| compound | space group | system | theory | remark | result | experimental value |
|---|---|---|---|---|---|---|
| InAlAsBi | Pmm2 | - | PBE+D3 | - | G_Hill 22.85 GPa; Hill-averaged Young's modulus 58.99 GPa; Voigt-Reuss-Hill Poisson ratio ν_VRH 0.291; isotropic aggregate V_P 3.667 km/s; v_t (polycrystal) 1.992 km/s; Debye temperature from elastic constants 211.4 K | - |
| B₂PAs | P4̄m2 | - | GGA-PBEsol | - | G_Hill 143.8 GPa; Hill-averaged Young's modulus 329.4 GPa; elastic tensor component C11 362.4 GPa; elastic tensor component C12 26.09 GPa; elastic tensor component C13 77.17 GPa | - |
| MgCdZnO₃ | Cm | biaxially strained by +0.5% in the (001) plane | DFT-LDA | - | electron effective mass 0.16 mₑ | - |
| rock-salt magnesium sulphide | Fm3̄m | - | GGA-PBE | without LO-TO splitting | ω_max(Γ) 227 cm-1 | highest zone-centre phonon = 240 cm⁻¹ (infrared spectroscopy) |